Calculated properties

At the DFT-PBEsol level, Nb5Mo4Ru in P4/mmm shows a volume of 16.2 Å³ per atom.

At the DFT-PBEsol level, orthorhombic AlAsGaSb in Pmc2_1 shows a volume of 25.8 Å³ per atom.

At the DFT-r2SCAN level, tetragonal GaNb2 in I4/mmm shows a volume of 17.1 Å³ per atom.

At the DFT-r2SCAN level, Ni6Ag2CoCu3Sn4 in Cm (remark: doubtful) shows a volume of 14.0 Å³ per atom.

At the DFT-r2SCAN level, CrRu3Pt2 in Pm shows a volume of 13.7 Å³ per atom.

According to DFT-r2SCAN, rhombohedral Pt6SiY2 in R-3m has a volume of 17.6 Å³ per atom.

At the PET-MAD-S 1.6 (machine-learned potential) level, Au4CuGa in Cmmm shows a volume of 16.2 Å³ per atom.

According to BLYP, monoclinic La4PPdSSe in P2/m has a volume of 29.4 Å³ per atom.

At the rev-vdW-DF2 level, monoclinic Hf2PtS2Se4 in Cm shows a volume of 23.0 Å³ per atom.

At the DFT-PBEsol level, monoclinic Au2Br4K5Rb in C2 shows a volume of 36.3 Å³ per atom.

According to DFT-PBEsol, PbS in P21/m has a volume of 28.6 Å³ per atom. In experiments on PbS (Fm-3m), the volume is 25.91 Å³/atom (150 K, diffraction).

According to DFT-r2SCAN, cubic CrFe2Ga in F-43m has a volume of 12.6 Å³ per atom. Measurements on CrFe2Ga (Fm-3m) find a volume of 12.35 Å³/atom (diffraction).

According to DFT-HSE06, tetragonal MnSe4SiTl2 in I-42m (remark: not the ground state) has a volume of 27.2 Å³ per atom.

According to DFT-r2SCAN, tetragonal Ga2Pt2Zn in P4/mbm has a volume of 15.6 Å³ per atom.

According to DFT-PBEsol, tetragonal AsCaNi2Si in I4mm has a volume of 15.3 Å³ per atom.

At the DFT-r2SCAN level, tetragonal KNi2Se2 in I4/mmm shows a volume of 19.9 Å³ per atom. As measured, it has a volume of 20.49 Å³/atom (300 K, diffraction).

According to r2SCAN+D3(BJ), AlPSiS in P3m1 has a volume of 21.2 Å³ per atom.

According to vdW-DF-C09, orthorhombic CaMoO5Pb in Imm2 has a volume of 16.5 Å³ per atom.

At the SCAN level, hexagonal Bi2GaTa3Zr3 in P-62m (remark: doubtful: the cell's symmetry or starting geometry may have kept it from a lower structure) shows a volume of 20.7 Å³ per atom.

According to DFT-PBEsol, trigonal CoLi9Mg2O3 in P-3m1 has a volume of 12.6 Å³ per atom.

At the HISS level, tetragonal AgAl3Ni2 in P4/mmm shows a volume of 13.2 Å³ per atom.

According to PET-OMat-S (machine-learned potential), MgYAl4 in P-3m1 has a volume of 19.5 Å³ per atom.

At the DFT (LDA) level, cubic AgAl2Ni in Fm-3m shows a volume of 13.4 Å³ per atom.

At the DFT-PBEsol level, monoclinic GeSn in P2_1 shows a volume of 25.1 Å³ per atom.

According to r2SCAN+D3(BJ)-ATM, YSc3Al4O12 in Pm has a volume of 9.5 Å³ per atom.

According to DFT-r2SCAN, tetragonal Mg3Rh4Ti in P4/mmm has a volume of 14.6 Å³ per atom.

At the DFT-r2SCAN level, rhombohedral Be6NiZn in R-3m shows a volume of 8.9 Å³ per atom.

At the DFT-r2SCAN level, orthorhombic cesium lead iodide dibromide in Cmc2_1 shows a volume of 41.8 Å³ per atom.

At the DFT-PBEsol level, orthorhombic AgGe3Rh2Sc3 in Amm2 shows a volume of 16.7 Å³ per atom.

At the r2SCAN+rVV10 level, hexagonal Ni4Si2Zr3 in P-62m shows a volume of 14.6 Å³ per atom.

According to DFT-r2SCAN, YIr3AlB in P63/mmc has a volume of 15.3 Å³ per atom.

According to DFT-r2SCAN, TiCu9 in C2/m has a volume of 12.0 Å³ per atom.